Simulation summary

ordered In0.5Ga0.5P0.5As0.5 (010) [Cm, monoclinic], 10.3-Å-thick slab | HSE06@PBE | electron affinity: 3.81 eV
yttrium niobium oxide (YNbO4) [P21, monoclinic] | PBEsol | mean distance from Nb to its 7 nearest neighbours: 2.062 Å
lithium magnesium osmium oxide (LiMgOs2O6) [R32, rhombohedral] | PBEsol (remark: doubtful: it includes the strain energy of another functional's geometry) | energy of mixing from LiOsO3 and MgOsO3 in the R-3c structure: -6.290 meV/atom
rutile HfO2 (001) [P42/mnm, tetragonal], 8.1-Å-thick slab | PW91 | calculated smallest direct gap: 3.204 eV [experiment: bulk HfO2 (monoclinic, P21/c): smallest direct gap 5.61 eV (powder, 300 K, diffuse reflectance)]
Ge3Si3N8 [R3], Bi substituting for Si, 1 in 6 | LDA (remark: doubtful: the moment doesn't fit the electron count, so bands are partly filled on this k-mesh) | net spin moment of the cell: 0.778 μB | largest spin moment on one atom: 0.093 μB
gallium phosphide (GaP), (110) slab, 11.5-Å-thick slab | PW91 | calculated band gap: 1.25 eV [experiment: bulk GaP (F-43m): band gap 2.26 eV (300 K)]
Ti2CN [R-3m, rhombohedral] | PBEsol (remark: doubtful: it includes the strain energy of another functional's geometry) | formation energy: -1.60 eV/atom
MoPt2-type VPt2 (001), 16.8-Å-thick slab | r2SCAN (remark: doubtful: it includes the strain energy of another functional's geometry) | surface energy: 2.45 J/m2
RbKAl2F8 [Cmmm], Ge substituting for Al, 1 in 4 | r2SCAN (remark: doubtful: it includes the strain energy of another functional's geometry) | substitution energy: 7.54 eV
AgNO2 [Imm2], sheet, 2 layers | PBE0@PBE | electron affinity: 4.63 eV
lutetium tantalum oxide (LuTaO4) [P2/c, monoclinic], (001) slab, 5.2-Å-thick slab | PBEsol (remark: doubtful: it includes the strain energy of another functional's geometry) | surface energy: 1.34 J/m2
B2CTe [P3m1, trigonal] | rev-vdW-DF2 | density of states within about 0.2 eV of the Fermi level: 0.223 states/eV per atom | mean Fermi velocity: 6.197 10⁵ m/s
ordered MoS1.5Se0.5 [P3m1, trigonal], Va(S)× (site 3 of 3), relative to the pure elements, supercell of 24 atoms | PBE+D3(BJ) | formation energy: 3.44 eV
CoPtCu5 [Cm], (010) surface, 3.9 Å film | PBEsol | mean distance to the nearest neighbour: 2.416 Å | distance between the film's outermost nuclei: 2.617 Å | shortest distance between two atoms: 2.116 Å
Sn2Si6C7Ge [P3m1, trigonal] | PBE+D3(BJ) | density of states within about 0.4 eV of the Fermi level: 0.114 states/eV per atom
ordered CeSi0.5Ge0.5 [Pmn21, orthorhombic] | LDA | calculated band gap: 0.00 eV
CaNi2Si2 [I4/mmm], (100) surface, 5.9 Å film | PBEsol | density of states within about 0.2 eV of the Fermi level: 0.534 states/eV per atom
sodium lithium indium antimonide (Na2Li4InSb) [R-3m, rhombohedral] | MACE-MPA-0 (machine-learned potential) (remark: without LO-TO splitting) | highest zone-center phonon: 279 cm-1
Al2NP [R-3m] | SevenNet-0 (machine-learned potential) | lowest optical phonon at the zone centre (negative if imaginary): 108.0 cm⁻¹
C54 TiSi2 (001) [Fddd, orthorhombic], 10.7-Å-thick slab | PET-MAD-S 1.6 (machine-learned potential) | surface energy: 1.95 J/m2
Pd-Ir compound PdIr [R-3m, rhombohedral], (10-11) slab, 4.7-Å-thick slab | r2SCAN (remark: doubtful: it includes the strain energy of another functional's geometry) | surface energy: 2.13 J/m2
TiRhCoAl [P4mm], (110) surface, 4.2 Å film | PBE | density of states within about 0.2 eV of the Fermi level: 0.784 states/eV per atom
Ge2N2O (010) [Cmc21, orthorhombic], 11.7-Å-thick slab | HSE06@PBE | ionization potential: 7.51 eV
Cu-Ir compound Cu3Ir [Pm-3m, cubic] | r2SCAN (remark: doubtful: it includes the strain energy of another functional's geometry) | energy of mixing from Ir and Cu in the Fm-3m structure: 114.4 meV/atom
TiCo [P4/mmm] | PBE | volume: 13.2 Å³/atom
In3AlGa2P3As3 [P31m, trigonal] | PET-OMat-S (machine-learned potential) | shear modulus (Hill average): 31.85 GPa | Young's modulus (Hill average): 80.94 GPa | highest zone-centre vibration of the computed cell: 345.2 cm⁻¹ | energy of mixing from InGaPAs and InAlPAs in the P3m1 structure: 0.598 meV/atom | Poisson's ratio (Hill average): 0.270 | Vickers hardness (empirical estimate): 4.810 GPa
Ni2PAs [C2/m], (010) surface, 3.5 Å film | r2SCAN (remark: doubtful: it includes the strain energy of another functional's geometry) | surface energy: 0.62 J/m2
alpha-Si3N4 [P31c, trigonal], C(N) (site 2 of 4), 1/16 substitution | PBEsol | substitution energy: 3.54 eV
SnMoSSe3 [Cm, monoclinic], freestanding sheet, N = 2 layers | LDA | calculated band gap: 0.00 eV
hafnium zirconium nitride (Hf5ZrN6) [C2/m, monoclinic], (100) slab, 4.8-Å-thick slab | PBEsol (remark: doubtful: it includes the strain energy of another functional's geometry) | surface energy: 3.31 J/m2
SrCaSn [Pnma] | PBEsol | calculated smallest direct gap: 0.271 eV
Hf2ZrSe5Te [Cm], sheet, 2 layers | LDA (remark: doubtful) | work function: 5.33 eV